HfCoPdIn (F-43m) by r²SCAN (remark: doubtful) => spin polarisation near the Fermi level 22.04 %, max. atomic spin moment ms 1.644 μ_B
Cu2Ni2TeO6 (C2/m) by HSE => total magnetic moment per atom 0.36 μB per atom
In3AlN3Sb (P3m1) by SCAN+rVV10 => mean atomic volume 18.1 Å³ per atom
B2 NiTi, at a pressure of 16 GPa by GGA-PBEsol => average DOS within approximately ±0.2 eV of the Fermi level 1.272 states/eV per atom, ⟨vF⟩ 3.718 10⁵ m/s
K2UBr6 (Fm-3m) by GGA-PBEsol (remark: doubtful) => average DOS within approximately ±0.2 eV of the Fermi level 1.112 states/eV per atom, spin polarisation near the Fermi level 100 %
In2Zr2Se3S3 (Pm) by rev-vdW-DF2 => calculated band gap Eg 0.00 eV
AuYO2 (C2/m), on the lattice of AuBiO2 by GGA-PBEsol => average nearest-neighbor distance 2.098 angstrom, average distance from the Y site to its 6 nearest neighbors 2.343 angstrom
CuInSe2 (R-3m), +3% biaxial strain in the (0001) plane by r²SCAN => mean atomic volume 20.9 Å³ per atom; vs measured: unstrained CuInSe2 (I-42d): volume 24.29 Å³/atom (diffraction)
Ta4Mo3 (I4/mmm) by PET-MAD-S 1.6 (machine-learned potential) => mean atomic volume 17.0 Å³ per atom
Eu2H3I (P-3m1) by r²SCAN => E_form -1.06 eV atom⁻¹
rock-salt TiC, under uniaxial strain of +0.5% in the [110] direction by PET-OMAD-S (machine-learned potential) => mean atomic volume 9.9 Å³ per atom; vs measured: unstrained TiC (Fm-3m): volume 10.13 Å³/atom (diffraction)
Sr2RhMnN (P4/mmm) by MS0 => total magnetic moment per atom 0.94 μB per atom
LaNi4Ga2Al (R-3m) by r²SCAN => mean atomic volume 15.0 Å³ per atom
TaHf2S2Se4 (Cm) by r²SCAN (remark: doubtful: it includes the strain energy of another functional's geometry) => E_form -1.39 eV atom⁻¹
Ba2TaNbO6 (P4/mmm) by GGA-PBEsol => average DOS within approximately ±0.2 eV of the Fermi level 0.249 states/eV per atom
cubic perovskite RbHgF3 by HSE => calculated band gap Eg 2.31 eV